HSE06 hybrid DFT predicts that Ti₃Sn₇O₂₀ (titanium tin oxide) [Cmmm] has a calculated minimum direct band gap of 3.70 eV.

Experimentally, MnS (F-43m) has a formation enthalpy of -47.6 kcal/mol, or -1.03 eV/atom (β, sphalerite, 298 K). r2SCAN meta-GGA predicts that beta-manganous sulfide has an E_form of -1.12 eV/atom.

r2SCAN meta-GGA gives Tm3Zr [P63/mmc] a volumetric mass density of 8.82 g/cm3, an energy above the convex hull of competing phases of 61 meV per atom and a DOS(EF) of 1.06 per eV per atom.

the Wannier-Mott model (on r2SCAN's masses and permittivity) predicts that CaAlSiH [P3m1] (remark: by the Wannier-Mott model) has a calculated exciton binding energy included in the optical gap of 0.02 eV.

r2SCAN+rVV10 gives a (130)-oriented surface of Hg₃Bi₄Sb₂ (mercury bismuth antimonide) [C2/m] a work function of 4.09 eV.

r2SCAN meta-GGA predicts that ZrGe2O6 [P42/mnm] has an atomic volume of 10.5 A^3/atom.

r2SCAN meta-GGA gives BaSrAl₄O₈ (barium strontium aluminum oxide) [P2₁] a shear modulus μ of 46 GPa and a Young's modulus of 116 GPa.

r2SCAN meta-GGA predicts that Ti3Ir3Al2 [P4/mmm] has an E_form of -0.86 eV/atom.

HSE06 hybrid DFT gives In2GeTe [I-42d] a calculated VBM–CBM gap of 0.40 eV.

HSE06 hybrid DFT predicts that Gd₃ScO₆ (gadolinium scandium oxide) [Ia3̄] has a calculated VBM–CBM gap of 4.92 eV.

the RPA on the volume (on r2SCAN's orbitals) gives MgGaF₅ (magnesium gallium fluoride) [C2/c] a volume in the random-phase approximation of 11.79 A^3/atom.

Experiment gives C2H6TeSBr4 (P-1) a volume of 18.30 Å³/atom (120 K, diffraction). r2SCAN+rVV10 gives C₂H₆TeSBr₄ [P1̄] an atomic volume of 18.3 A^3/atom.

DFT (PBEsol) predicts that Ti2ZnN [P63/mmc] has a bulk modulus B0 of 153 GPa.

AFQMC on cohesion (against r2SCAN+rVV10) gives RbNaS (rubidium sodium sulfide) [P4/nmm] a cohesive energy correction ΔE_coh from AFQMC of -0.06 eV/atom.

ab initio molecular dynamics (r2SCAN, at a learned potential's melting point) predicts that MgAu2In2 [Pmmn] (remark: with its light atoms made heavier) has a liquid-phase diffusion constant ⟨D⟩ averaged over all atoms at the computed melting point, from DFT-MD of 0.8 10⁻⁵ cm²/s.

HSE06 hybrid DFT predicts that BaCaZr₈(PO₄)₁₂ [P1̄] has a calculated VBM–CBM gap of 6.37 eV.